{"formula": "As1 I1 Nb1", "sg": "Cm", "case": "-4.5% strain applied along the [100] axis", "xc": "PBE", "average volume per atom [A^3/atom]": 26.2}
{"formula": "B2 Ga1 N2 P1", "sg": "P3m1", "xc": "r²SCAN", "average volume per atom [A^3/atom]": 9.8}
{"formula": "wurtzite-derived zinc silicon nitride", "case": "+1% strain applied along the [100] axis", "xc": "MACE-MPA-0 (machine-learned potential)", "average volume per atom [A^3/atom]": 10.7}
{"formula": "SiC", "sg": "Cm", "experimental value": "SiC (R3m): volume = 10.33 Å³/atom (diffraction)", "xc": "GFN1-xTB (tight binding)", "average volume per atom [A^3/atom]": 11.5}
{"formula": "Al1 N3 Sc1 Y1", "sg": "P3m1", "xc": "r²SCAN", "average volume per atom [A^3/atom]": 14.3}
{"formula": "As1 Au1 F4", "sg": "Cmmm", "case": "at 8 GPa", "xc": "MACE-MPA-0 (machine-learned potential)", "average volume per atom [A^3/atom]": 14.9}
{"formula": "BiAlO3", "sg": "R3m", "case": "-2.4% biaxial strain in the (0001) plane", "xc": "revPBE", "average volume per atom [A^3/atom]": 11.4}
{"formula": "α-titanium", "case": "ε_biax = +1.6% in the (0001) plane", "experimental value": "unstrained Ti (P63/mmc): volume = 17.66 Å³/atom (diffraction)", "xc": "PBEsol", "average volume per atom [A^3/atom]": 17.0}
{"formula": "Tl3GeF7", "sg": "P4/mbm", "case": "+0.8% biaxial strain in the (001) plane", "xc": "PET-MAD-S 1.6 (machine-learned potential)", "average volume per atom [A^3/atom]": 17.2}
{"formula": "As1 Ga3 P2", "sg": "P3m1", "xc": "GFN1-xTB (tight binding)", "average volume per atom [A^3/atom]": 23.0}
{"formula": "Cr1 O4 W1", "sg": "P-421m", "case": "ε_biax = +3% in the (110) plane", "xc": "PET-OMat-S (machine-learned potential)", "remark": "doubtful: it relaxed to a cell whose proportions differ from the given one's by over 8%", "average volume per atom [A^3/atom]": 11.8}
{"formula": "O6 Sn1 Sr2 Zr1", "sg": "I4/m", "xc": "MACE-MPA-0 (machine-learned potential)", "average volume per atom [A^3/atom]": 14.0}